Compound	Space group	System	Functional	Volume [Å³ per atom]	experiment
LiIrSe2	P-3m1	-	r²SCAN+D3(BJ)-ATM	17.8	-
KMg4As3	R-3m	-	PET-MAD-S 1.6 (machine-learned potential)	25.1	-
Al<sub>4</sub>P<sub>2</sub>AsSb	No. 25	pressure: 2 GPa	r2SCAN	22.5	-
Sc<sub>2</sub>SnSe<sub>2</sub>S<sub>2</sub>	No. 8	-	PET-OMat-S (machine-learned potential)	25.3	-
dimagnesium silicide	No. 225	-	AM05	21.1	volume = 21.34 Å³/atom (diffraction)
Ta<sub>2</sub>VC<sub>3</sub>	No. 164	-	mBEEF	10.3	-
LiZrPtGa	No. 216	-	SCAN+rVV10	15.3	-
SrMgAu2Ga2	P-3m1	-	r2SCAN	21.4	-
V<sub>3</sub>Cu<sub>2</sub>	No. 139	pressure: 6 GPa	r2SCAN	12.2	-
B<sub>2</sub>NP	No. 31	uniaxial strain ∥ [010]: -2.25%	PBEsol	8.4	-
ScCu4In	F-43m	+0.8% uniaxial strain along [001]	PBEsol	14.2	-
Na<sub>2</sub>CaGeCl<sub>6</sub>	No. 146	pressure: 0.5 GPa	LDA	23.5	-
Ba<sub>2</sub>HfTaO<sub>6</sub>	No. 225	-	rMS-RPBEl	14.3	-
Hg<sub>7</sub>Se<sub>6</sub>Te	No. 160	-	LDA	28.9	-
Cu<sub>2</sub>Au<sub>2</sub>Ag	No. 15	+1.5% biaxial strain parallel to (001)	PET-OMat-S (machine-learned potential)	15.8	-
CaTiIr	No. 129	-	PBEsol	21.5	-
K<sub>2</sub>Sb<sub>2</sub>STe<sub>2</sub>Se	No. 1	-	r2SCAN	36.8	-
rutile stannic oxide	No. 136	-2% biaxial strain parallel to (110)	rigid-ion Morse (force field)	11.6	unstrained SnO2 (P42/mnm): volume = 11.92 Å³/atom (diffraction)
KTlPdCl3Br	Pm	-	r²SCAN+SOC	31.0	-
ordered ScSe<sub>0.5</sub>Te<sub>0.5</sub>	No. 166	-	HISS	22.5	-
SnGe<sub>2</sub>	No. 58	-	r²SCAN+rVV10	23.0	-
La<sub>4</sub>Pd<sub>2</sub>Zn<sub>2</sub>BC	No. 139	uniaxial strain ∥ [100]: +2.4%	HSE06	23.5	-
Hf2ZrGa3	Cmmm	-	optB88-vdW	18.4	-
HfZrSn<sub>2</sub>S<sub>8</sub>	No. 8	-	vdW-DF3-opt1	22.6	-
InAlWO6	P-31c	+2% biaxial strain in the (0001) plane	MACE-MPA-0 (machine-learned potential)	11.7	-
In<sub>2</sub>Al<sub>2</sub>AsSb<sub>3</sub>	No. 160	-	r2SCAN	30.5	-
Li2Al	Cmmm	-	vdW-DF-C09	16.6	-
TiAlO3	No. 148	(0001) biaxial strain, ε = -0.5%	r²SCAN+D3(BJ)-ATM	9.4	-
TiPt<sub>2</sub>S<sub>2</sub>Se<sub>4</sub>	No. 156	pressure: 1 GPa	LDA	18.7	-
BaMgAlSn<sub>2</sub>	No. 119	-	HSE06	28.3	-
CsKS	F-43m	-	HSE06	40.3	-
ordered Si<sub>0.5</sub>Ge<sub>0.5</sub>	No. 44	-	r2SCAN	21.3	-